First-principles data

| compound | space group | system | theory | calculated smallest direct gap [eV] | experiment |
|---|---|---|---|---|---|
| AlCuTe2 | I-42d, tetragonal | uniaxial strain ∥ [001]: -2.25% | B3LYP | 2.525 | unstrained AlCuTe2 (I-42d): band gap = 2.06 eV |